Calculated properties

Crystal & Symmetry & Case & Method & Remark & Result & experiment \\
\hline
ZrTaTi$_6$Si$_8$ & Pmm2 & - & TPSS & - & electronic density of states near the Fermi level (within about 0.4 eV) 0.592 states/eV per atom & - \\
InGa$_2$As$_2$Sb & Imm2 & ε$_{biax}$ = +2% in the (001) plane, all other strains zero & GGA-PBEsol & - & average distance from each atom to its closest neighbor 2.548 Å; minimum distance from Sb to its nearest neighbors 2.674 Å; longest Sb bond length in the first coordination shell 2.788 Å & - \\
Ta2MoRu3Si3 & Amm2 & - & r2SCAN+rVV10 & - & electronic density of states near the Fermi level (within about 0.2 eV) 0.593 states/eV per atom & - \\
ordered ReS₀.₅Se₁.₅ & P3m1, No. 156 & - & LDA & - & volume per atom 18 A^3/atom & - \\
Cu3Co2Ni & P-3m1 & - & revPBE & - & net magnetization 0.6 μB per atom & - \\
TiTaGe$_2$Si$_2$ & F222 & - & r²SCAN & - & volume per atom 15 A^3/atom & - \\
PbSnSSe & Pm & -3% equibiaxial strain in (001) & rev-vdW-DF2 & - & longest Pb bond length in the first coordination shell 3.583 Å; strain component in the direction normal to (001) 1.504 % & - \\
Ba$_3$Hf$_2$TiO$_9$ & P$\bar{3}$m1 & - & GGA-PBEsol & doubtful & direction-averaged hole mass m$_h$ (harmonic mean) 1.156 m_e & - \\
Pt$_3$Pd$_3$Sb$_2$ & I$\bar{4}$m2 & - & GGA-PBEsol & doubtful & electronic density of states near the Fermi level (within about 0.2 eV) 0.177 states/eV per atom & - \\
rutile GeO2 & P42/mnm & - & GGA-PBEsol & - & average electron effective mass 0.23 m_e & - \\
CdSnO$_2$ & P4/nmm & 0.5 GPa & HSEsol & - & computed E$_g$ 1.6 eV & - \\
TiNi$_2$AuZn$_2$ & P4mm & - & GGA-PBE & - & electronic density of states near the Fermi level (within about 0.2 eV) 0.760 states/eV per atom & - \\
WPtS$_2$Se$_2$ & C2/m & 1 GPa & r2SCAN+rVV10 & - & electronic density of states near the Fermi level (within about 0.2 eV) 0.423 states/eV per atom & - \\
cubic HfO$_2$ & - & - & r²SCAN & - & unit-cell parameter a 5.034 Å; mass density 10.96 g/cm³; average distance from each atom to its closest neighbor 2.180 Å; minimum distance from O to its nearest neighbors 2.180 Å; longest O bond length in the first coordination shell 2.180 Å & a = 5.11 Å (cubic), density 10.3 g/cm³ (fluorite, high-temperature phase) \\
B2 MgTl & - & +1.5% equibiaxial strain in (001) & PET-MAD-S 1.6 (machine-learned potential) & - & volume per atom 24 A^3/atom & unstrained MgTl (Pm-3m): volume 23.88 Å³/atom (diffraction) \\
rock salt CsBr & - & -4.5% equibiaxial strain in (001) & PBEsol+D3(BJ) & - & total energy per atom referenced to zero strain 31.86 meV atom⁻¹; mean biaxial stress (tension positive) -3.009 GPa & - \\